Task: estimate the r²SCAN+rVV10 result for Mn2CaF6 (space group P42/mnm, No. 136).
Answer: density 3.54 g/cm³, energy above competing phases 40 meV/atom and cohesive energy 4.94 eV/atom

Q: What does r²SCAN+rVV10 give for Sc3P2 (space group Pnma, No. 62)?
A: The shear modulus is 65 GPa and the Young's modulus is 162 GPa.

Q: What does DFT-r2SCAN give for a (10-11) slab of C14 Mn2Ti?
A: The surface energy is 2.44 J/m2.

Q: What does DFT-r2SCAN give for YAg4Al2 (space group I4/mmm)?
A: The calculated band gap is 0.00 eV.

Q: What does DFT-PBEsol give for a (111) slab of L12 Pd3Y (space group Pm-3m, No. 221)?
A: The work function is 4.15 eV.

Task: estimate the DFT-HSE06 result for Y2S3 (space group R-3m, No. 166).
Answer: calculated least direct gap 3.63 eV
In the lab, Y2S3 (monoclinic, P21/m) shows a band gap of 2.58 eV.

Q: What does DD-r²SCANH with spin-orbit coupling give for W2CuLuO8 (space group P2/c, No. 13)?
A: The calculated band gap is 2.13 eV.

Task: estimate the GW (G0W0@r²SCAN) result for Sm2Te3 (space group Pnma, No. 62) (start: r²SCAN) (remark: 4f levels left out).
Answer: calculated band gap 0.77 eV
Measurements on Sm2Te3 (Pnma) find a band gap of 0.7 eV.

Q: What does DFT-r2SCAN give for hcp Gd (space group P63/mmc, No. 194)?
A: The density is 7.71 g/cm³, the energy above competing phases is 0 meV/atom, the cohesive energy is 4.02 eV/atom and the states at Fermi level is 0.55 per eV per atom.
As measured, it has a density of 7.87 g/cm³ (298 K, X-ray density) and a cohesive energy of 95 kcal/mol.

Q: What does r²SCAN+rVV10 give for La5Te7 (space group C2/m, No. 12)?
A: The density is 6.02 g/cm³, the energy above competing phases is 42 meV/atom, the cohesive energy is 5.06 eV/atom and the states at Fermi level is 0.17 per eV per atom.

Task: estimate the DFT-PBEsol result for Ga8TlPd16Zr7 (space group Fm-3m, No. 225).
Answer: bulk modulus 159 GPa

Q: What does DFT-r2SCAN give for nickel in an interstitial position (Ni_i) in Sc4CN (space group P2/m, No. 10)?
A: The binding energy of one added Ni atom is -0.29 eV, the volume that one added Ni atom takes up is 10.5 Å³ and the change of the cell's net moment with one Ni atom added is 0.00 μB.

Task: estimate the DFT-r2SCAN result for a (110) slab of Ni4Cu3LaO12 (space group Im-3, No. 204).
Answer: adsorption energy of H2O by r2SCAN -0.93 eV

Task: estimate the r²SCAN+rVV10 result for KGe3AsP2 (space group Pnma, No. 62).
Answer: formation energy -0.25 eV/atom

Q: What does DFT-HSE06 give for WMgCa2O6 (space group P21/c, No. 14)?
A: The formation energy is -2.80 eV/atom.

Task: estimate the DFT-r2SCAN result for Pd3SmS4 (space group Pm-3n, No. 223).
Answer: density 6.58 g/cm³, energy above competing phases -22 meV/atom and states at Fermi level 0.43 per eV per atom

Task: estimate the DFT-r2SCAN result for RuNdAsO (space group P4/nmm, No. 129).
Answer: density 7.96 g/cm³, energy above competing phases -102 meV/atom and states at Fermi level 0.22 per eV per atom

Task: estimate the DFT-r2SCAN result for a (010) slab of Lu3BC3 (space group Cmcm, No. 63).
Answer: work function 3.30 eV

Q: What does DFT-r2SCAN give for a (103) slab of Ta2CoO6 (space group P42/mnm, No. 136)?
A: The surface energy is 1.34 J/m2.

Q: What does RPBE give for a (0001) slab of Ir3Fe2 (space group R-3m, No. 166) (remark: on (0001), nearest to Ir)?
A: The barrier to splitting gaseous O2 in RPBE is 0.21 eV.

Q: What does r²SCAN+rVV10 give for a neutral silver vacancy defect (v_Ag) in BeAg2SiTe4 (space group I-4, No. 82) (Ag-rich)?
A: The formation energy is 0.38 eV.

Task: estimate the r²SCAN+rVV10 result for AgIn3P2Se2 (space group P-4m2).
Answer: volume 26.5 Å³/atom

Q: What does DFT-HSE06 give for V12HfCa3O32 (space group C2/m, No. 12)?
A: The formation energy is -2.69 eV/atom.

Task: estimate the r²SCAN+rVV10 result for Cu2HgGeTe2S2 (space group C2).
Answer: density 6.33 g/cm³, energy above competing phases 55 meV/atom and cohesive energy 3.26 eV/atom